At the PBEsol level, intermetallic V6PtAl (space group Pm-3) shows a ν_H of 0.298, a speed of sound (longitudinal, polycrystalline) of 6.424 km/s, an aggregate shear-wave velocity V_S of 3.448 km/s and an elastic Debye temperature θ_D of 482.7 K.
According to HSE06, intermetallic Mg3Y6Al2In (space group Immm) has a theoretical E_gap of 0.00 eV.
According to LDA, intermetallic ScZrRuPt (space group F-43m) (+2% biaxial strain in the (001) plane) has a lowest zone-center optical phonon frequency (negative if imaginary) of 115.3 cm⁻¹.
According to r2SCAN, NaAlAsH (space group P6_3mc) (at 12 GPa) has a lowest zone-center optical phonon frequency (negative if imaginary) of 93.33 cm⁻¹, a mean clamped-ion dielectric constant of 6.159, a long-wavelength index of refraction (isotropic average) of 2.482 and a Δn (n_e − n_o) of -0.361.
At the PET-OMAD-S (machine-learned potential) level, zirconium vanadium nitride (Zr3V3N4) (space group R32) shows a formation energy from the elements of -1.33 eV/atom.
At the PET-OMat-S+D3(BJ) (machine-learned potential) level, potassium thorium copper sulfide (K2ThCu2S4) (space group C2/m) shows a lowest zone-center optical phonon frequency (negative if imaginary) of 74.77 cm⁻¹.
At the r2SCAN level, In2Ga2PAs3 (space group R3m) (+3% biaxial strain in the (10-10) plane) shows a V/N of 26.0 Å3/atom.
At the PBEsol level, chalcopyrite MgSiAs2 (space group I-42d) shows a Voigt–Reuss–Hill shear modulus of 26.99 GPa, a modulus of elasticity (Hill average) of 70.79 GPa, an elastic stiffness coefficient c11 of 99.42 GPa, an elastic stiffness coefficient c12 of 45.86 GPa and an elastic stiffness coefficient c13 of 53.19 GPa.
According to BEEF-vdW, rhombohedral graphite (C) (space group R-3m) (+1.12% shear strain between [1-100] and [11-20]) has an energy relative to the unstrained structure of 1.516 meV per atom and a σ_shear of 4.505 GPa.
At the PBE0 level, RbNaMg2As2 (space group P4mm) (on the lattice of KNaMg2As2) shows a theoretical E_gap of 2.26 eV.
At the PET-OMat-S (machine-learned potential) level, NaInS2 (space group P-3m1) shows a lowest zone-center optical phonon frequency (negative if imaginary) of 94.32 cm⁻¹.
According to EAM (force field), intermetallic Co9Cu2Pd (space group Immm) has a bulk elastic modulus of 165 GPa.
According to r2SCAN+rVV10, Ruddlesden-Popper Rb3Cd2Cl7 has a V/N of 29.4 Å3/atom.
In the lab, unstrained AgGaO2 (β, cristobalite structure, Pna21) shows a band gap of 2.18 eV. According to HSE06, silver gallium oxide (AgGaO2) (space group I-42d) (+2.4% uniaxial strain along [110]) has a theoretical lowest direct bandgap of 1.802 eV, an energy relative to the unstrained structure of 1.832 meV per atom and a stress along the uniaxial loading direction (positive for tension) of 1.744 GPa.
According to HISS, BaSrCd4Ag2Zn2 (space group Amm2) has a V/N of 25.6 Å3/atom.
At the PBEsol level, SrMg2PAs (space group Cm) shows a static dielectric constant κ of 14.6.
In experiments on Ca3PCl3 (Pm-3m), the volume is 26.22 Å³/atom (diffraction). According to PET-OMat-S (machine-learned potential), Ca3PCl3 (space group Cmmm) has a V/N of 26.6 Å3/atom.
According to PBEsol, strontium calcium oxide (SrCa2O3) (space group P-3m1) (at 6 GPa) (remark: without LO-TO splitting) has a highest phonon wavenumber at q = 0 (without LO–TO splitting) of 520 cm⁻¹.
According to PBEsol, BaTiMnAs2O (space group Pmmm) has a magnetic moment of 0.48 μB per atom.
At the HISS level, magnesium niobium oxide (Mg3Nb2O8) (space group C2/m) shows an elastic Debye temperature θ_D of 550.9 K.
According to HISS, intermetallic WPt5 (space group P4/mmm) has a theoretical E_gap of 0.00 eV.
At the PBEsol level, YCoAl5 (space group P4/mmm) (on the lattice of ScCoAl5) shows an electronic density of states near the Fermi level (within about 0.2 eV) of 0.264 states/eV per atom.
According to PBEsol, intermetallic TiCu2Ni2 (space group I4/mmm) (on the lattice of TiCu2Al2) has an electronic density of states near the Fermi level (within about 0.2 eV) of 1.296 states/eV per atom, a spin polarization near the Fermi level of -27.61 % and a max. atomic spin moment m_s of 0.592 Bohr magnetons.
At the r2SCAN level, Sn3Se2Te (space group C2/c) shows a crystallographic density D_x of 6.143 g/cm³, an average nearest-neighbor distance of 2.992 Å, a lattice parameter along the a axis of 7.474 Å, a b-axis lattice constant of 13.11 Å, a lattice parameter c of 7.522 Å and a lattice angle β of the conventional cell of 109.7 deg.